{"formula": "LiAlSiS4", "sg": "I-4", "xc": "HSEsol", "volume per atom [Å3/atom]": 20.8}
{"formula": "Fe2GeO5", "sg": "C2/c", "xc": "r2SCAN+U", "total magnetic moment per atom [μ_B/atom]": 0.00}
{"formula": "BaHfN₂", "sg": "P4/nmm", "xc": "r²SCAN", "r2SCAN-calculated ε_inf": 6.53}
{"formula": "K₃Sc₃Ti₂O₁₀", "sg": "Cmcm", "xc": "r2SCAN+rVV10", "density ρ [g/cm^3]": 3.27, "E_hull (compound itself excluded from the hull) [meV/atom]": 43, "atomization energy per atom [eV/atom]": 6.21}
{"formula": "VS₂I₂", "sg": "P1̄", "xc": "r2SCAN+rVV10", "total magnetic moment per atom [μ_B/atom]": 0.00}
{"formula": "BaPdSe₂S₄", "sg": "P4₂/m", "xc": "r2SCAN+rVV10", "density ρ [g/cm^3]": 4.34, "E_hull (compound itself excluded from the hull) [meV/atom]": 43, "atomization energy per atom [eV/atom]": 3.79}
{"formula": "LaGdFeGe2", "sg": "C2/m", "xc": "PBE", "maximum local moment m_max [μB]": 7.11, "saturation magnetization [T]": 0.00, "magnitude of the spin polarisation P at the Fermi energy [%]": 0.0, "min(E_non-FM) − E_FM [meV per magnetic atom]": -57.3}
{"formula": "Na₃H₂(BH₄)", "sg": "Cmc2₁", "xc": "r²SCAN", "total magnetic moment per atom [μ_B/atom]": 0.00}
{"formula": "Ba₂AgH₅", "sg": "P4/mmm", "xc": "HSE06", "volume per atom [Å3/atom]": 16.8}
{"formula": "K₂Mn₃SnAs₄", "sg": "Cm", "xc": "HSE06", "calculated VBM–CBM gap [eV]": 0.68}
{"formula": "Bi₂CdSe₄", "sg": "C2/m", "xc": "r2SCAN+rVV10", "compression modulus [GPa]": 37}
{"formula": "Rb₈O₃", "sg": "Pm3̄m", "xc": "r2SCAN+rVV10", "density ρ [g/cm^3]": 3.57, "E_hull (compound itself excluded from the hull) [meV/atom]": 127, "atomization energy per atom [eV/atom]": 2.18, "density of states at the Fermi energy [per eV per atom]": 0.06}
{"formula": "BaCrI₄", "sg": "I4/mcm", "xc": "PBE", "density ρ [g/cm^3]": 4.54, "atomization energy per atom [eV/atom]": 2.87}
{"formula": "cesium thallium trichloride", "sg": "Fm3̄m", "xc": "r2SCAN+rVV10", "total magnetic moment per atom [μ_B/atom]": 0.00}
{"formula": "ZrTaO3F3", "sg": "R3", "case": "no spin", "xc": "r²SCAN", "E_f [eV/atom]": -3.58}
{"formula": "TiOsPt₂", "sg": "P4/mmm", "xc": "r²SCAN", "density ρ [g/cm^3]": 17.78, "atomization energy per atom [eV/atom]": 6.70, "density of states at the Fermi energy [per eV per atom]": 0.499}
{"formula": "Cs₃CuCl₅", "sg": "C2/c", "xc": "r2SCAN+rVV10", "volume per atom [Å3/atom]": 30.3}
{"formula": "HfGa4", "sg": "P4/nmm", "xc": "PBE", "shear modulus [GPa]": 49, "E [GPa]": 124}
{"formula": "BeCr2F7", "sg": "C2/c", "xc": "r2SCAN+U", "total magnetic moment per atom [μ_B/atom]": 0.70}
{"formula": "Cs₃InSn₄", "sg": "Cmc2₁", "xc": "HSE06", "calculated VBM–CBM gap [eV]": 1.21}
{"formula": "Na₂PbCl₄", "sg": "P4/mmm", "xc": "r2SCAN+rVV10", "total magnetic moment per atom [μ_B/atom]": 0.00}
{"formula": "Nb₃Cu₂As₄", "sg": "P3̄m1", "xc": "r²SCAN", "calculated VBM–CBM gap [eV]": 0.00}
{"formula": "chromium tetraboride", "sg": "Immm", "experiment": "CrB4 (Pnnm): bulk modulus 232 GPa", "xc": "r²SCAN", "compression modulus [GPa]": 287}
{"formula": "BiAlTe₃", "sg": "R3m", "xc": "r2SCAN+rVV10", "density ρ [g/cm^3]": 6.02, "E_hull (compound itself excluded from the hull) [meV/atom]": 55, "atomization energy per atom [eV/atom]": 3.10}